Calculated properties

Mg₂MnPd₃Te₃ in Imm2 by DFT-r2SCAN → rigidity modulus 22 GPa, elastic modulus (E) 61 GPa
La2SnS5 in Pbam by DFT-r2SCAN → rigidity modulus 38 GPa, elastic modulus (E) 97 GPa
UWO₆ in P1 by r2SCAN+U → rigidity modulus 45 GPa, elastic modulus (E) 91 GPa
Ta₂Nb₈O₇ in P4/mmm by DFT-r2SCAN → rigidity modulus 94 GPa, elastic modulus (E) 250 GPa
orthopyroxene ZnSiO₃ by DFT-r2SCAN → rigidity modulus 52 GPa, elastic modulus (E) 123 GPa
HfTaC₂ in R3̄m by DFT-r2SCAN → rigidity modulus 220 GPa, elastic modulus (E) 528 GPa [lab value: HfTaC2 (alloy, Fm-3m): Young's modulus 549 GPa (95.7% dense)]
UOsTe in F4̄3m by r2SCAN+rVV10 → rigidity modulus 41 GPa, elastic modulus (E) 113 GPa
RbTlIn₂TeSe₃ in C2 by r2SCAN+rVV10 → rigidity modulus 15 GPa, elastic modulus (E) 39 GPa
MgSi₈C₈ in R3̄m by DFT-r2SCAN → rigidity modulus 180 GPa, elastic modulus (E) 419 GPa
Zn₂Sn₂As₃P in C2 by r2SCAN+rVV10 → rigidity modulus 38 GPa, elastic modulus (E) 95 GPa
LiAgSb in F-43m by DFT-r2SCAN → rigidity modulus 14 GPa, elastic modulus (E) 40 GPa
hexagonal WC in P6̄m2 by DFT-r2SCAN → rigidity modulus 296 GPa, elastic modulus (E) 715 GPa [lab value: shear modulus 282 GPa (hexagonal), Young's modulus 669 GPa (hexagonal)]